Simulation summary

According to LDA, K$_{3}$RbBeP$_{2}$ in R3m has an E$_{f}$ of -0.40 eV per atom. According to PBEsol, TaNb$_{6}$Ag in Pm$\bar{3}$ (remark: doubtful: the average over energy may be far from the value at the Fermi level itself, and can even change the other way) has a D(E) averaged from about 0.2 eV below to about 0.2 eV above E$_{F}$ of 1.329 states/eV per atom. At the r2SCAN+SOC level, Cu$_{3}$SbS$_{2}$Te$_{2}$ in Cmm2 shows a D(E) averaged from about 0.2 eV below to about 0.2 eV above E$_{F}$ of 0.240 states/eV per atom. According to r2SCAN, HfAu$_{2}$Cu in P4/mmm (cell parameters taken from TaAu$_{2}$Cu) has a D(E) averaged from about 0.2 eV below to about 0.2 eV above E$_{F}$ of 0.492 states/eV per atom. According to MS2, Cu$_{3}$Rh$_{2}$Pt in P3m1 (cell parameters taken from Ru$_{3}$Rh$_{2}$Pt) has a D(E) averaged from about 0.2 eV below to about 0.2 eV above E$_{F}$ of 0.877 states/eV per atom, a spin polarization near the Fermi level of -6.78 % and a maximum local spin moment of 0.460 μB. At the rev-vdW-DF2 level, Hf2PSiTe2 in P-4m2, no. 115 shows a lowest ω$_{opt}$(Γ) (< 0 if imaginary) of 61.51 cm^-1. At the PBEsol level, MgLa$_{2}$SnO$_{6}$ in R$\bar{3}$ (+2.4% [0001] uniaxial strain, lateral dimensions fixed) (remark: without LO-TO splitting) shows a top zone-centre optical mode of 644 cm^-1. In experiments on unstrained MgLa2SnO6 (P21/c), the highest zone-centre phonon is 668.6 cm⁻¹ (powder, Raman). At the LAK level, Sn$_{2}$Si$_{2}$Ge in R3m (remark: doubtful: the gap is so narrow that the bands may be crossed or inverted) shows a calculated E$_{g}$^dir of 0.062 eV. At the PBEsol level, Hf$_{3}$ZnCd$_{2}$Ga$_{6}$ in C2/m shows a bulk modulus B$_{0}$ of 109 GPa. At the r2SCAN+D3(BJ)-ATM level, Sc2AlF9 in P-3m1 (-2.4% biaxial strain in the (0001) plane, other dimensions held) shows a calculated VBM–CBM gap of 7.45 eV. At the HISS level, SrFeCoSi2 in I-4m2 shows a bulk modulus B$_{0}$ of 81 GPa. According to HSE06, Cs$_{2}$AgCl in R3m has a length of lattice vector a of 5.069 Å, a c lattice constant of 27.05 Å, a ρ$_{calc}$ of 3.386 g/cm^3 and an average nearest-neighbor distance of 3.622 Å. At the HSE06 level, Pd$_{3}$Cu in Pmmm shows a lowest ω$_{opt}$(Γ) (< 0 if imaginary) of 96.25 cm^-1. According to HSE06, Y$_{2}$ZnGa in P4/mmm has a calculated VBM–CBM gap of 0.00 eV. At the r2SCAN level, LiCa$_{4}$B$_{3}$N$_{6}$ in Im$\bar{3}$m shows a V/N of 12.7 Å3/atom. In the lab, it shows a volume of 12.86 Å³/atom (diffraction). At the r2SCAN+SOC level, Bi$_{2}$Ge$_{2}$O$_{7}$ in C2/m (pressurized to 12 GPa) shows a V/N of 12.1 Å3/atom. According to Stillinger-Weber (force field), CdHgSTe in R3m (biaxially strained by -1.2% in the (10$\bar{1}$0) plane) has a lowest ω$_{opt}$(Γ) (< 0 if imaginary) of 32.40 cm^-1. At the PBEsol level, RuAuBi$_{2}$O$_{6}$ in R3 shows a V/N of 14.0 Å3/atom. According to SCAN, CaTiPt$_{2}$Al in I$\bar{4}$m2 (remark: doubtful: it includes the strain energy of another functional's geometry) has an E$_{f}$ of -1.17 eV per atom. According to HSE06, NaCd$_{2}$InSe$_{2}$S$_{2}$ in Fmm2 has a calculated VBM–CBM gap of 2.19 eV. According to r2SCANh, MgZn2SSeTe in P1 (remark: doubtful: it includes the strain energy of another functional's geometry) has a Zn$_{3}$SSeTe–Mg$_{3}$SSeTe mixing energy (Cm endmembers as reference) of 18.90 meV atom⁻¹. According to r2SCAN+D3(BJ), ZnBeSe$_{2}$ in I$\bar{4}$2d has a calculated E$_{g}$^dir of 3.128 eV. At the r2SCAN+SOC level, Zr2Ti3WC6 in P4/mmm shows a V/N of 11.2 Å3/atom. According to PBEsol, Pd2CuSn in Fmmm has a D(E) averaged from about 0.4 eV below to about 0.4 eV above E$_{F}$ of 0.379 states/eV per atom and a highest Γ-point phonon frequency of the simulation cell of 216.8 cm^-1.